Simulation summary

Sn6GePb9 (R3m) was studied in PET-MAD-S 1.6 (machine-learned potential), where its single-crystal elastic constant C44 equals 12.21 GPa, its Voigt-Reuss-Hill Poisson ratio ν_VRH equals 0.328, its polycrystalline longitudinal sound velocity equals 2.762 km s⁻¹, its S-wave velocity of the polycrystalline material equals 1.399 km s⁻¹ and its Debye temperature from elastic constants equals 138.9 K. ordered Mg₀.₂₅Hg₀.₅Zn₀.₂₅Te (Pm, monoclinic) (3 GPa) was studied in PET-OMat-S (machine-learned potential), where its average volume per atom equals 32 Å3/atom. YGaN₂ (I4₁/amd, tetragonal) was studied in DFT (r2SCAN), where its average volume per atom equals 12 Å3/atom. FeNiB₂ (Pmn2₁, orthorhombic) was studied in revTPSS (remark: doubtful), where its density of states within about 0.2 eV of the Fermi energy equals 0.266 states/eV per atom. Within DFT-PBE, FeNi₃B₃ (Cc, monoclinic) is found to have a lattice parameter along the a axis of 6.373 Å, a lattice parameter b of 4.915 Å, a unit cell dimension c of 7.793 Å, a crystal density of 7.348 g/cc, a nearest-neighbor distance averaged over all atoms of 1.984 Å and a cell angle beta (conventional cell) of 101.8 deg. NaFeV₂O₇ (P2/c, monoclinic) was studied in DFT (r2SCAN), where its calculated band gap on the k-point mesh, which may exceed the true gap (0 if below 0.1 eV) equals 1.45 eV. Within DFT-PBE, NiAs-type PtPb is found to have a density of states within about 0.2 eV of the Fermi energy of 0.516 states/eV per atom and a mean Fermi velocity ⟨vF⟩ of 7.609 10⁵ m/s. Within PET-OMAD-S (machine-learned potential), CsInSeTe (Fmmm, orthorhombic) is found to have a B0 of 18 GPa. Within DFT (r2SCAN), Li₄Fe₂OF₈ (Cc, monoclinic) is found to have a magnetic moment per atom of 0.0 μB/atom. Within DFT-PBEsol, ordered Hf₀.₂₅Zr₀.₂₅Ti₀.₅O₂ (Pm, monoclinic) is found to have a min. Ti–1NN distance of 1.791 Å and a maximum distance from Ti to its first-shell neighbors of 1.996 Å. monoclinic SrC₂ (-1% [001] uniaxial strain) was studied in PBE0@PBE, where its calculated band gap equals 4.3 eV. Within rigid-ion Morse (force field), ordered Ge₀.₂₅Si₀.₇₅O₂ (C2/m, monoclinic) (-2.4% (001) biaxial strain) is found to have an energy relative to the unstrained structure of 19.27 meV per atom and an average in-plane stress (tensile positive) of -15.27 GPa. Within DFT-PBEsol, C15 ZrFe₂ is found to have a magnetic moment per atom of 1.0 μB/atom. In the lab, it shows a saturation moment per atom of 1.047 μB (4.2 K, saturation magnetization). Within PBE0, BaCaHf2O6 (P4mm) (P4mm order with 67% unlike pairs) (remark: doubtful: it includes the strain energy of another functional's geometry) is found to have an energy relative to the I4mm ordering of -0.229 meV per atom. Within DFT-PBE, YScSi2O7 (C2) is found to have a calculated minimum direct band gap of 4.958 eV. Within DFT (LDA), CoFe (Pm3̄m, cubic) (+1% [111] uniaxial strain) is found to have a density of states within about 0.2 eV of the Fermi energy of 0.836 states/eV per atom, a spin polarization near the Fermi level of -68.20 %, a highest spin moment of any atom of 2.572 μ_B, an energy relative to the unstrained structure of 1.038 meV per atom and an axial stress under uniaxial loading (tensile positive) of 3.717 GPa. In experiments on unstrained Fe0.5Co0.5 (B2, Pm-3m), the ordered moment is 3 μB (for Fe, ordered alloy, approximate value, polarised neutron diffraction). beta-Cu2HgI4 (I-42m) (+2.4% uniaxial strain along [110]) was studied in GFN1-xTB (tight binding), where its directionally averaged hole effective mass (harmonic mean) equals 1.519 m₀, its energy relative to the unstrained structure equals 1.779 meV per atom and its axial stress under uniaxial loading (tensile positive) equals 0.690 GPa. Within MACE-MPA-0 (machine-learned potential), NiCu (Cmmm, orthorhombic) is found to have a total energy with respect to the P4/mmm structure of 23.53 meV per atom. Co₂SeO₄F₂ (C2/c, monoclinic) was studied in PBE+U, where its highest spin moment of any atom equals 2.730 μ_B. PbSi5C3Ge3 (P3m1) (+2.25% uniaxial strain along [1-100]) was studied in GFN1-xTB (tight binding), where its average volume per atom equals 18 Å3/atom. VNb₂TaO₈ (Pm, monoclinic) was studied in DFT (r2SCAN), where its magnetic moment per atom equals 0.2 μB/atom. ordered Hf₀.₂₅Zr₀.₅Ti₀.₂₅O₂ (Cm, monoclinic) (+0.75% (010) biaxial strain) was studied in DFT (r2SCAN), where its energy relative to the unstrained structure equals 1.432 meV per atom and its average in-plane stress (tensile positive) equals 2.473 GPa. Within DFT-PBEsol, Pt₄Ni₄Pd₃Si₅ (Pm, monoclinic) (under +2.25% shear between [010] and [001]) is found to have a calculated band gap of 0.0 eV. Within LDA (VWN), TiCoNi₂Al₂ (P3m1, trigonal) (+2% (0001) biaxial strain) is found to have a density of states within about 0.2 eV of the Fermi energy of 0.829 states/eV per atom. Within DFT-PBE, Ti2N2O (Cmc21) is found to have an enthalpy of formation of -1.8 eV/atom. zinc-blende SnC (F4̄3m, cubic) was studied in DFT-PBEsol (remark: without LO-TO splitting), where its highest Γ-point phonon frequency equals 552 1/cm. hexagonal CdSe (-2.4% (0001) biaxial strain) was studied in PBE+D3(BJ), where its directionally averaged hole effective mass (harmonic mean) equals 0.181 m₀, its energy relative to the unstrained structure equals 8.562 meV per atom and its average in-plane stress (tensile positive) equals -1.961 GPa. Experimentally, unstrained CdSe (P63mc) has a hole mass of 0.6 m_e. Within rVV10, ordered W₀.₇₅Mo₀.₂₅O₂ (P6̄m2, hexagonal) (remark: doubtful: the gap is so narrow that the bands may be inverted) is found to have an average electron effective mass of 0.68 m₀. Within DFT-PBEsol, cubic perovskite NaMgF₃ (remark: without LO-TO splitting) is found to have a highest Γ-point phonon frequency of 539 1/cm. ZrGeSn2S4Se4 (P3m1) was studied in rev-vdW-DF2, where its crystal density equals 4.934 g/cc, its nearest-neighbor distance averaged over all atoms equals 2.626 Å, its lattice parameter along the a axis equals 3.703 Å, its unit cell dimension c equals 23.96 Å and its ⟨d⟩ from the Ge site to its 6 NNs equals 2.522 Å. GePb5C5Sn (Cm) (+1% biaxial strain in the (001) plane) was studied in DFT-PBEsol, where its average volume per atom equals 20 Å3/atom. BaSr2Nb3O9 (P4/mmm) (+2.4% biaxial strain in the (110) plane) was studied in SCAN, where its density of states within about 0.4 eV of the Fermi energy equals 0.254 states/eV per atom.